DFT results

## Ba3P2O2Se6 (P-3m1)
PET-OMat-S (machine-learned potential) results
volume: 29.0 Å³ per atom

## ordered InSe0.25S0.75 (Cm, no. 8), biaxially strained by +0.5% in the (100) plane
rVV10 results
volume: 28.5 Å³ per atom

## HfTeS4 (C2/m, no. 12)
SevenNet-l3i5+D3(BJ) (machine-learned potential) results
highest zone-centre vibration of the computed cell: 323.1 cm⁻¹

## MgCu2SiS4 (Pmn21, no. 31), ε_biax = -3.6% in the (010) plane, all other strains zero
sX-LDA results
calculated smallest direct gap: 3.289 eV
expt.: unstrained MgCu2SiS4 (Pmn21): band gap 3.2 eV (powder, UV/Vis/NIR diffuse reflectance)

## In4AlN5 (R3m)
PET-OMAD-S (machine-learned potential) results
shear modulus (Hill average): 55.07 GPa
Young's modulus (Hill average): 146.1 GPa
elastic constant C11: 223.8 GPa
elastic constant C12: 99.41 GPa
elastic constant C13: 87.36 GPa
elastic constant C33: 270.5 GPa

## LaGaSi (I41md, no. 109)
r2SCAN results
volume: 22.4 Å³ per atom

## NaCaYF6 (P3, no. 143)
WC results
electron effective mass: 0.58 electron masses

## LaYO3 (lanthanum yttrium oxide) (R-3, no. 148)
r2SCAN results
bulk modulus: 126 GPa

## Mo3Ru4Al (Cmmm, no. 65)
r2SCAN results
density of states within about 0.2 eV of the Fermi level: 0.591 states/eV per atom

## Mo3Sn (P4/mmm, no. 123)
PBEsol results
density: 10.33 g/cm³
mean distance to the nearest neighbour: 2.772 Å
lattice constant a: 4.422 Å
lattice constant c: 3.342 Å
mean distance from the Mo site to its 12 nearest neighbours: 2.890 Å

## AlYO3 (P21/m)
HSE06 results
volume: 13.9 Å³ per atom
expt.: AlYO3 (P63/mmc): volume 12.34 Å³/atom (diffraction)

## RbAgC2 (P4/mmm)
LDA results
volume: 24.6 Å³ per atom